Q: What does HSE give for Br6In2Zr (No. 128)?
A: The calculated least direct gap is 3.05 eV.

As measured, MnSe (P63mc) has a band gap of 3.5 eV (nanostructure, optical gap).
Q: What does r2SCAN+rVV10 give for MnSe (P63mc)?
A: The calculated least direct gap is 2.54 eV.

Q: What does r²SCAN give for B2BaMnO6 (No. 148)?
A: The calculated least direct gap is 2.56 eV.

Q: What does r²SCAN give for Ba20Er9NbO36 (No. 147) (remark: 4f levels left out)?
A: The calculated least direct gap is 3.25 eV.

Q: What does r2SCAN+U+rVV10 give for Br3CrTeV (No. 26)?
A: The calculated least direct gap is 0.71 eV.

Q: What does HSE give for ordered Ba0.2Sr0.8O (No. 139)?
A: The calculated least direct gap is 3.69 eV.

Task: estimate the HSE result for HgK2SnTe4 (No. 121).
Answer: calculated least direct gap 1.47 eV

Task: estimate the HSE result for BeIK5O3 (No. 46).
Answer: calculated least direct gap 2.85 eV

Q: What does HSE give for TlPbO2Cl (C2/m)?
A: The calculated least direct gap is 3.11 eV, the density is 7.60 g/cm³ and the energy above competing phases is -7 meV/atom.

Q: What does HSE give for CaLi2Se4Si (No. 82)?
A: The calculated least direct gap is 3.67 eV.

As measured, Ca2Os2O7 (weberite, orthorhombic, Imma) has a band gap of 0.24 eV (20 K, optical reflectance).
Task: estimate the r²SCAN result for Ca2Os2O7 (Fd-3m).
Answer: calculated least direct gap 0.69 eV

Task: estimate the HSE result for NaCN (sodium cyanide) (No. 44).
Answer: calculated least direct gap 7.10 eV